{"formula": "Cd₃BePb₂Se₆", "sg": "P3m1", "xc": "HSE06", "density [g/cc]": 5.711, "average nearest-neighbor distance [Å]": 2.593, "cell length a [Å]": 4.236, "lattice parameter c [Å]": 23.09, "mean distance d_avg of the 4 nearest atoms from the Pb site [Å]": 2.948}
{"formula": "C10H8N2S", "sg": "P-1", "case": "at 1.5 GPa", "xc": "rVV10", "electron effective mass m* [m_0]": 2.40}
{"formula": "hexagonal perovskite barium nickelate", "xc": "LDA", "calculated bandgap [eV]": 1.12}
{"formula": "SnZr₂S₆", "sg": "P3̄m1", "case": "-2.4% biaxial strain in the (0001) plane", "xc": "HSE06+D3", "atomic volume [Å³/atom]": 22.4}
{"formula": "magnesium orthosilicate (Mg₂SiO₄)", "sg": "P3̄m1", "case": "-1.6% biaxial strain in the (0001) plane", "xc": "HSE06", "atomic volume [Å³/atom]": 10.2, "experiment": "unstrained Mg2SiO4 (Pnma): volume = 10.34 Å³/atom (296 K, diffraction)"}
{"formula": "Co₄WTa", "sg": "P3̄m1", "xc": "HSE06", "atomic volume [Å³/atom]": 12.0}
{"formula": "Cd₂Co₂Ir₂ZrHf", "sg": "P4̄m2", "xc": "r²SCAN", "lowest zone-center optical phonon frequency (negative if imaginary) [cm-1]": 67.32}
{"formula": "ordered HgSe₀.₇₅S₀.₂₅", "sg": "P1̄", "xc": "LDA", "remark": "doubtful: it includes the strain energy of another functional's geometry", "enthalpy of formation [eV atom⁻¹]": -0.15}
{"formula": "Cu₅Ru", "sg": "P4/mmm", "xc": "RPA@r2SCAN", "enthalpy of formation [eV atom⁻¹]": 0.11}
{"formula": "B₈P₆SbAs", "sg": "Amm2", "case": "-3.6% uniaxial strain along [001], other dimensions held", "xc": "GW (G0W0 from r2SCAN)", "calculated bandgap [eV]": 1.36}
{"formula": "MgGeIn₂Ga₂O₈", "sg": "Cm", "xc": "HSE06", "enthalpy of formation [eV atom⁻¹]": -1.74}
{"formula": "Ni₁₂PtFeCo₄", "sg": "P1̄", "case": "+2% uniaxial strain along [100], other dimensions held", "xc": "HSE12", "electronic DOS in a window of about ±0.4 eV centered on the Fermi energy [states/eV per atom]": 0.182, "spin polarisation near the Fermi level [%]": 6.22, "largest single-site spin moment (m_max) [Bohr magnetons]": 3.421}
{"formula": "Ge₃Si₆C", "sg": "R3m", "case": "-1% biaxial strain in the (0001) plane", "xc": "r²SCAN", "electronic DOS in a window of about ±0.2 eV centered on the Fermi energy [states/eV per atom]": 0.056, "E_strained − E_unstrained [meV per atom]": 2.654, "half-trace of the in-plane stress tensor (compression negative) [GPa]": -2.242}
{"formula": "GaInY₂C₂O₂", "sg": "P3m1", "xc": "HLE17", "calculated smallest valence-to-conduction band gap at the same k-point [eV]": 1.896}
{"formula": "bismuth oxytelluride (Bi₂O₂Te)", "sg": "I4/mmm", "case": "+4.5% shear strain between [100] and [001]", "xc": "HSE12s", "calculated smallest valence-to-conduction band gap at the same k-point [eV]": 1.672}
{"formula": "Hf₄Y₃LaO₁₄", "sg": "R3̄m", "case": "-0.5% biaxial strain in the (0001) plane", "xc": "PBEsol", "remark": "doubtful", "hole eff. mass (directional harmonic avg.) [m_0]": 0.753}
{"formula": "Cu₂YSi", "sg": "Cmcm", "xc": "r²SCAN", "calculated bandgap [eV]": 0.00}
{"formula": "Ni₃Fe", "sg": "I4/mmm", "case": "on the lattice of FePd3", "xc": "LDA", "net magnetization [μB/atom]": 1.21, "experiment": "unstrained Ni3Fe (Pm-3m): saturation moment per atom = 1.183 μB (magnetic induction)"}
{"formula": "Ni₂CoPdGe₂", "sg": "P6̄m2", "xc": "PBEsol", "electronic DOS in a window of about ±0.2 eV centered on the Fermi energy [states/eV per atom]": 0.731}
{"formula": "Mg2C3", "sg": "Pnnm", "case": "at 3 GPa", "xc": "r2SCAN+rVV10", "calculated bandgap [eV]": 1.90}
{"formula": "MnCuNaSe₂", "sg": "Cm", "xc": "PBEsol", "calculated bandgap [eV]": 0.67}
{"formula": "pyrite-type SiP2", "sg": "Pa-3", "xc": "TM", "calculated bandgap [eV]": 0.00, "experiment": "SiP2 (phase not stated): band gap = 2.0 eV"}
{"formula": "Cu2TeBr6", "sg": "R-3", "xc": "rev-vdW-DF2", "Hill-averaged shear modulus GH [GPa]": 8.05, "Young's modulus (Voigt–Reuss–Hill average) [GPa]": 20.88, "elastic constant C11 [GPa]": 39.08, "elastic constant C12 [GPa]": 16.26, "elastic constant C13 [GPa]": 7.89}
{"formula": "AgKC₂N₂", "sg": "R3̄m", "case": "-1% uniaxial strain along [1-100]", "xc": "PBEsol", "cell length a [Å]": 4.152, "lattice parameter c [Å]": 27.92, "density [g/cc]": 2.362, "average nearest-neighbor distance [Å]": 1.587, "shortest Ag–X distance (X in the first shell) [Å]": 2.007, "maximum first-shell bond length around silver [Å]": 2.007, "experiment": "unstrained AgKC2N2 (P-31c): density = 2.36 g/cm³ (298 K)"}